DFT results

A15 Nb<sub>3</sub>Si (Pm-3n), uniaxial strain ∥ [001]: +1.6% by sX-LDA => calculated electronic band gap 0.0 eV [experimental value: unstrained Nb3Si (Pm-3n): band gap = 0 eV (a metal, no gap)]
mercury lead telluride (Hg<sub>3</sub>PbTe<sub>4</sub>) (P-43m) by WC => lowest optical-branch frequency at the BZ center (negative for an imaginary mode) 18.68 1/cm
hafnium vanadium nitride (Hf<sub>2</sub>V<sub>3</sub>N<sub>5</sub>) (P-6m2) by r²SCAN => ΔE<sub>f</sub> -1.3 eV atom⁻¹
zirconium niobium carbide (ZrNbC) (P-3m1) by GGA-PBEsol => atomic volume 15 Å³ per atom
ZnSe (Fm-3m) by r²SCAN => lattice parameter a 5.317 Å, theoretical density 6.380 g cm⁻³, nearest-neighbor distance averaged over all atoms 2.658 Å, minimum pair distance r<sub>min</sub> around Zn sites 2.658 Å [experimental value: ZnSe (zincblende, F-43m): density = 5.27 g/cm³]
Ti6Mn5Al (Immm) by r²SCAN (remark: doubtful: it includes the strain energy of another functional's geometry) => ΔE<sub>f</sub> -0.1 eV atom⁻¹
intermetallic SrAlBi<sub>2</sub> (P4/mmm) by WC => density of states within about 0.2 eV of the Fermi energy 0.416 states/eV per atom, avg. Fermi velocity v<sub>F</sub> 8.237 10⁵ m/s
TlHBr2 (I4/mcm) by GGA-PBEsol => lowest optical-branch frequency at the BZ center (negative for an imaginary mode) 22.38 1/cm, average ε<sub>∞</sub> 4.691, long-wavelength index of refraction (isotropic average) 2.166
intermetallic Y<sub>4</sub>Ni<sub>4</sub>Ga (C2/m) by r²SCAN => K<sub>0</sub> 90 GPa
Ag<sub>2</sub>BrF<sub>3</sub>Pd (Amm2) by PBEsol+DMFT => calculated electronic band gap 0.0 eV
C<sub>7</sub>H<sub>7</sub>NO<sub>3</sub>S (P-1) by N12 => effective mass of electrons 3.33 m_0
Sb<sub>4</sub>SiTe<sub>7</sub> (P-3m1) by r2SCAN+rVV10 => atomic volume 31 Å³ per atom
intermetallic CoNi (P4/nmm) by optB86b-vdW => atomic volume 11 Å³ per atom
CH<sub>3</sub>SiNO (Pnma), same cell size and shape as CH<sub>3</sub>GeNO by rVV10 => effective mass of electrons 1.01 m_0
rhenium germanide (Re<sub>8</sub>Ge) (I4/mmm) by BEEF-vdW => density of states within about 0.2 eV of the Fermi energy 0.731 states/eV per atom
silver cobalt iodide (AgCoI<sub>4</sub>) (C2) by r²SCAN => magnetization M 0.0 Bohr magnetons per atom